DFT results

| Compound | Symmetry | System | Method | Remark | Result | measured |
|---|---|---|---|---|---|---|
| 1T-PtS2 | - | - | BEEF-vdW | - | V/N 21.7 A^3/atom | volume 18.26 Å³/atom (diffraction) |
| tetragonal Sr3Cu2Sc2O5S2 | I4/mmm | - | B3LYP | - | unit-cell parameter a 4.104 Å; unit cell dimension c 26.568 Å | a = 4.076, c = 25.985 Å (diffraction) |
| RbOs2O6 | Fd-3m | - | MS2 | - | formation energy from the elements -1.17 eV/atom | - |
| monoclinic HfO2 | - | - | HSE06 | - | unit-cell parameter a 5.113 Å; b lattice parameter 5.163 Å; unit cell dimension c 5.285 Å; β 99.60 deg | a = 5.116, b = 5.172, c = 5.295 Å (on the paper's own axes) |
| monoclinic MoO2 | - | - | HSE06+D3 | - | V/N 10.7 A^3/atom | volume 10.96 Å³/atom (diffraction) |
| alpha-Mg3Bi2 | - | - | r2SCAN | - | V/N 27.8 A^3/atom | - |
| graphite (C) | P63/mmc | - | revTPSS | it relaxed far from the starting structure | V/N 39.6 A^3/atom | volume 8.82 Å³/atom (diffraction) |
| orthorhombic SnSe | Pnma | - | r2SCAN+D3 | of the electrons alone, at long wavelengths | n 3.85; birefringence magnitude 0.251 | refractive index 3.9 (orthorhombic distorted rock salt, 300 K) |
| Ba2GdNbO6 | I4/m | on the r2SCAN+rVV10 structure | HSE06 | on the structure from r²SCAN+rVV10, of the electrons alone, at long wavelengths | n 2.07; birefringence magnitude 0.0169 | - |
| cubic lithium zinc germanide Li2ZnGe | F-43m | geometry optimized with r2SCAN | B3LYP | - | theoretical lowest direct bandgap 1.39 eV | - |
| hexagonal Mn5Si3 | P63/mcm | - | HSEsol | - | magnetic moment per atom 1.94 μB/atom | - |
| Sr2PbO4-type Cd2SnO4 | - | - | rev-vdW-DF2 | - | theoretical VBM–CBM gap 0.46 eV | - |
| cubic europium boride EuB6 | Pm-3m | - | HSEsol | - | bulk modulus B0 159 GPa | bulk modulus 139 GPa (powder, 295 K, synchrotron X-ray diffraction to 30 GPa in neon) |
| trigonal strontium bismuth oxide SrBi2O6 | P-31m | geometry optimized with r2SCAN | G0W0 from r2SCAN | - | theoretical VBM–CBM gap 3.10 eV | optical gap 2.0 eV (diffuse reflectance) |
| paramelaconite (Cu4O3) | - | geometry optimized with r2SCAN | GLLB-SC | - | theoretical VBM–CBM gap 0.94 eV | Cu4O3 (paramelaconite, I41/amd): optical gap 1.75 eV (298 K, approximate, sputtered film, direct allowed transition assumed, Tauc plot) |
| 1T-GeI2 | - | - | B3LYP | it relaxed far from the starting structure | theoretical VBM–CBM gap 3.22 eV | band gap 2.59 eV (optical measurement) |